Crystal & Symmetry & Case & Functional & Computed band gap [eV] & measured \\
\hline
orthorhombic Si$_{2}$CN$_{4}$ & #41 & (001)-plane biaxial strain: +2.4% & DFT (PBEsol) & 4.24 & - \\
rhombohedral TaVCSi & #160 & - & DFT-LDA & 0.00 & - \\
WMoSe4 & Pmma & +1% biaxial strain in the (001) plane, other dimensions held & PBE+D3(BJ) & 0.82 & Mo0.5W0.5Se2 (monolayer, P63/mmc): optical gap = 1.57 eV (monolayer, 300 K, photoluminescence) \\
trigonal ordered Na$_{0.75}$Li$_{0.25}$S & #164 & (0001)-plane biaxial strain: +1.2% & MS2 & 2.05 & - \\
tetragonal BaSrHfSnO$_{6}$ & #131 & - & r2SCAN meta-GGA & 4.24 & - \\
hexagonal CuIn$_{2}$GeO$_{6}$ & #187 & (0001)-plane biaxial strain: -2.4% & r2SCAN meta-GGA & 0.00 & - \\
monoclinic SiO$_{2}$ & #5 & P = 10 GPa & HSE06@PBE & 7.53 & SiO2 (amorphous, fused silica) at ambient pressure: band gap = 9.0 eV (298 K) \\
cubic SrMgHfTiO$_{6}$ & #216 & using the BaMgHfTiO$_{6}$ cell parameters & DFT (PBEsol) & 1.52 & - \\
tetragonal ordered ZnSe$_{0.8}$Te$_{0.2}$ & #119 & (100)-plane biaxial strain: +2% & HSE06 hybrid DFT & 1.67 & - \\
rhombohedral ScInO$_{3}$ & #155 & - & RPBE & 2.60 & - \\
monoclinic ordered Ge$_{0.5}$Si$_{0.5}$O$_{2}$ & #4 & uniaxial strain ε = -3% along [100] & HSE06@PBE & 6.12 & - \\
Na2Re2AsP & P4mm & +1.5% biaxial strain in the (001) plane & r2SCAN meta-GGA & 0.00 & - \\
tetragonal ordered Ba$_{0.5}$Sr$_{0.5}$ZrO$_{3}$ & #139 & - & PBE0@PBE & 5.77 & - \\
tetragonal HfO$_{2}$ & - & - & HSE06 hybrid DFT & 6.32 & HfO2 (monoclinic, P21/c): band gap = 6.0 eV (approximate) \\
NaNO2 & Imm2 & +4.5% shear strain between [001] and [100] & HSE06@PBE & 4.40 & unstrained NaNO2 (Imm2): optical gap = 3.14 eV (293 K) \\
rhombohedral LaBi$_{2}$AlO$_{6}$ & #146 & using the LaBi$_{2}$FeO$_{6}$ cell parameters & DFT (PBEsol) & 2.70 & - \\